First-principles data

crystal	symmetry	case	functional	remark	result	experiment
tetragonal Hg5Te7Zn2	I-4m2	-	DFT (PBEsol)	-	lowest optical phonon at the zone centre (negative if imaginary) 18.31 cm⁻¹; mean lattice thermal conductivity at 300 K 1.630 W/(m K); lattice thermal conductivity across the c axis at 300 K 1.850 W/(m K); mean lattice thermal conductivity at 300 K with a single isotope of each element 1.639 W/(m K)	-
RuB2	Pmmn	-0.5% biaxial strain in the (010) plane	CHGNet 0.3.0 (machine-learned potential)	-	volume 9.1 Å³ per atom	unstrained RuB2 (Pmmn): volume 8.97 Å³/atom (diffraction)
monoclinic MnPtTe4	P2/m	-	r2SCAN+rVV10+SOC	not the ground state	calculated band gap 0.00 eV	-
Sr2Al3Ge	R-3m	on the lattice of Sr2Al3Sn	DFT (r2SCAN)	-	resistivity times mean free path, ρλ (along c) 17.40 10⁻¹⁶ Ω m²	-